Simulation summary

Task: estimate the r2SCAN result for hexagonal Mo4ZnGaC2 [P-6m2].
Answer: volume 13.2 Å³ per atom

Task: estimate the r2SCAN+rVV10 result for PtAu5 [Cmmm].
Answer: volume 16.8 Å³ per atom

Task: estimate the HISS result for Pt6In2N [Fm-3m].
Answer: volume 15.3 Å³ per atom

Task: estimate the r2SCAN result for orthorhombic In3As2Sb [Cmc21].
Answer: volume 30.7 Å³ per atom

Q: What does r2SCAN give for Nb3Zn [Pm-3n]?
A: The volume is 17.1 Å³ per atom.

Task: estimate the PBEsol result for orthorhombic MgMn3STe3 [Amm2] (remark: not the ground state).
Answer: volume 28.4 Å³ per atom

Task: estimate the r2SCAN result for Sr2Ca2MgCdAs2Sb2 [Cm].
Answer: volume 29.6 Å³ per atom

Q: What does PBEsol give for SrNbF7 [P21/m]?
A: The volume is 13.1 Å³ per atom.

Task: estimate the PBEsol result for tetragonal ScNb2Al4 [I4/mmm].
Answer: volume 17.5 Å³ per atom

Q: What does PBEsol give for CoAl2 [Fm-3m]?
A: The volume is 14.7 Å³ per atom.

Q: What does N12 give for Ag2HgPbTe4 [I-42m]?
A: The volume is 34.4 Å³ per atom.

Task: estimate the vdW-DF2 result for monoclinic Au2HgSiS2Se2 [C2].
Answer: volume 28.7 Å³ per atom

Q: What does r2SCAN+D3(BJ) give for tetragonal ordered NaBa0.5Sr0.5Bi [P-4m2]?
A: The volume is 40.2 Å³ per atom.

Task: estimate the HSE06 result for cubic Y2AgSi [Fm-3m].
Answer: volume 22.5 Å³ per atom

Q: What does r2SCAN give for hexagonal ordered Ba0.5Ca0.5As [P-6m2]?
A: The volume is 31.6 Å³ per atom.

Task: estimate the HSE06 result for TaNi3 [Fmmm].
Answer: volume 11.9 Å³ per atom
In the lab, TaNi3 (Pmmn) shows a volume of 12.34 Å³/atom (diffraction).